Simulation summary

According to r2SCAN meta-GGA, Al$_4$Ga$_7$As$_{11}$ (R3m, rhombohedral) has a volume of 22.8 Å³/atom. According to diffusion Monte Carlo on cohesion (with LDA's fixed nodes), rock salt magnesium selenide (Fm$\bar{3}$m, cubic) has a cohesive energy by diffusion Monte Carlo of 3.54 eV per atom. In experiments on MgSe (phase not stated), the cohesive energy is 662 kJ/mol (heats of formation). At the r2SCAN meta-GGA level, Pd$_9$V$_2$Nb (I4/mmm, tetragonal) shows a shear modulus of 82 GPa and a Young's modulus of 215 GPa. At the r2SCAN+DMFT at 600 K with a fixed double counting, paramagnetic level, Ni$_4$Co$_3$H$_3$ (R$\bar{3}$m, rhombohedral) (double counting: fixed, bands: r2scan, kelvin: 600) shows a paramagnet's gap by DMFT of 0.0 eV, a paramagnet's largest lasting local moment along one axis by DMFT of 0.61 μB and a largest instantaneous local moment along one axis by DMFT of 1.52 μB. At the r2SCAN meta-GGA level, SnCrSe$_2$ (I4/mmm, tetragonal) shows a formation energy of -0.43 eV/atom. According to r2SCAN+rVV10, TiVO4(NO3) (Imm2) has a magnetic moment of 0.00 μB/atom. At the r2SCAN+U level, MoFeLaBaO$_6$ (Amm2, orthorhombic) shows a largest atomic moment of 3.96 μB, a magnetisation of 0.00 T and a lead of parallel spins over the best other order of -129 meV per magnetic atom. According to r2SCAN meta-GGA, Tc$_2$Ti$_2$Li$_2$O$_9$ (P$\bar{3}$c1, trigonal) has a formation energy of -2.42 eV/atom. At the r2SCAN meta-GGA level, lautite (CuAsS) (Pnma, orthorhombic) shows a volume of 19.3 Å³/atom. When CuAsS (Pnma) is measured, the volume is 19.37 Å³/atom (diffraction). At the r2SCAN meta-GGA level, CsNa2YBi2 (P-3m1) shows a magnetic moment of 0.00 μB/atom. According to r2SCAN+rVV10, Sc$_4$As$_2$S$_3$ (P2$_1$/m, monoclinic) has a magnetic moment of 0.00 μB/atom. At the r2SCAN meta-GGA level, Nb$_6$BaK$_5$O$_{18}$ (P4/mmm, tetragonal) shows a volume of 13.0 Å³/atom.